Calculated properties

With HSE06, we obtain for Ba3P2O2Se6 (space group P-3m1, No. 164) a mean atomic volume of 28.1 Å³ per atom.

Calculations on Cu3BeSe2Te2 (space group C2, No. 5) with r2SCAN yield a mean atomic volume of 21.7 Å³ per atom.

With WC, we obtain for CsHF2 (space group C2/m, No. 12) a mean atomic volume of 22.5 Å³ per atom.

Calculations on Hf6PtP2 (space group P-62m) with PBEsol yield a mean atomic volume of 18.3 Å³ per atom.

As measured, MgGeO3 (C2/c) has a volume of 10.88 Å³/atom (293 K, diffraction). With HSE06, we obtain for post-perovskite MgGeO3 a mean atomic volume of 9.1 Å³ per atom.

Calculations on TiSb2P2 (space group Amm2, No. 38) with rMS-RPBEl yield a mean atomic volume of 21.6 Å³ per atom.

Experiment gives NiSe (P63/mmc) a volume of 15.51 Å³/atom (diffraction). With r2SCAN+rVV10, we obtain for NiSe (space group P63/m, No. 176) a mean atomic volume of 20.9 Å³ per atom.

With r2SCAN, we obtain for V2Pb3BaO8 (space group Amm2, No. 38) a mean atomic volume of 14.2 Å³ per atom.

Calculations on InHg2AgS4 (space group I-42m, No. 121) with PBEsol yield a mean atomic volume of 24.7 Å³ per atom.

With EAM (force field), we obtain for Au3AgPt4W4 (space group I4mm, No. 107) (remark: doubtful: it relaxed to a cell whose proportions differ from the given one's by over 8%) a mean atomic volume of 16.4 Å³ per atom.

Calculations on Sr2SiO4 (space group Fddd, No. 70) with HSE06 yield a mean atomic volume of 15.2 Å³ per atom.

With vdW-DF2, we obtain for BaSrBi (space group P4/nmm) a mean atomic volume of 45.5 Å³ per atom.

Calculations on Ta2FeInO8 (space group Cm, No. 8) with r2SCAN yield a mean atomic volume of 13.6 Å³ per atom.

With r2SCAN+D3(BJ), we obtain for TiMoReS6 (space group Cm) a mean atomic volume of 17.9 Å³ per atom.

Calculations on In2Se (space group P-3m1, No. 164) with r2SCAN yield a mean atomic volume of 27.5 Å³ per atom.

Calculations on CuBa2O3 (space group C2/m, No. 12) with r2SCAN yield a mean atomic volume of 17.0 Å³ per atom.

With MACE-MPA-0+D3(BJ) (machine-learned potential), we obtain for Hg3CdS2Te2 (space group R3m, No. 160) a mean atomic volume of 30.6 Å³ per atom.

Calculations on PuNaKCl6 (space group Cm, No. 8) with PET-OMat-S (machine-learned potential) yield a mean atomic volume of 33.2 Å³ per atom.

Calculations on Rb2SbSnH (space group P21/m, No. 11) with HSE06 yield a mean atomic volume of 35.6 Å³ per atom.

With r2SCAN, we obtain for CdAg2SiSeTe3 (space group P1, No. 1) a mean atomic volume of 30.0 Å³ per atom.

Calculations on Sn2Al2La (space group Fmmm, No. 69) with PBEsol yield a mean atomic volume of 24.4 Å³ per atom.

With PBEsol, we obtain for Cd2BeMg3Se6 (space group P1, No. 1) a mean atomic volume of 24.9 Å³ per atom.

With HISS, we obtain for BaCu2Ge (space group C2/m) a mean atomic volume of 22.4 Å³ per atom.

With r2SCAN, we obtain for AlInPt4Y2 (space group P-3m1, No. 164) a mean atomic volume of 19.4 Å³ per atom.

Calculations on SnInY (space group P3m1, No. 156) with PBEsol yield a mean atomic volume of 26.0 Å³ per atom.

With PBEsol, we obtain for VNi8 (space group I4/mmm) a mean atomic volume of 10.5 Å³ per atom.

With EAM (force field), we obtain for Pt3Co8 (space group C2/m, No. 12) a mean atomic volume of 12.0 Å³ per atom.

In experiments on NiB (Cmcm), the volume is 8.02 Å³/atom (diffraction). Calculations on NiB (space group Pnma, No. 62) with r2SCAN yield a mean atomic volume of 7.9 Å³ per atom.

With r2SCAN, we obtain for Sn2GeSi (space group P21/m, No. 11) a mean atomic volume of 27.9 Å³ per atom.

With OFR2, we obtain for Ag3Rh2Mg4 (space group P-3m1, No. 164) a mean atomic volume of 15.9 Å³ per atom.

With SevenNet-l3i5 (machine-learned potential), we obtain for Ni9TiZrY (space group R3m, No. 160) a mean atomic volume of 13.3 Å³ per atom.

Calculations on SrSnO2 (space group Pmmn) with r2SCAN yield a mean atomic volume of 21.2 Å³ per atom.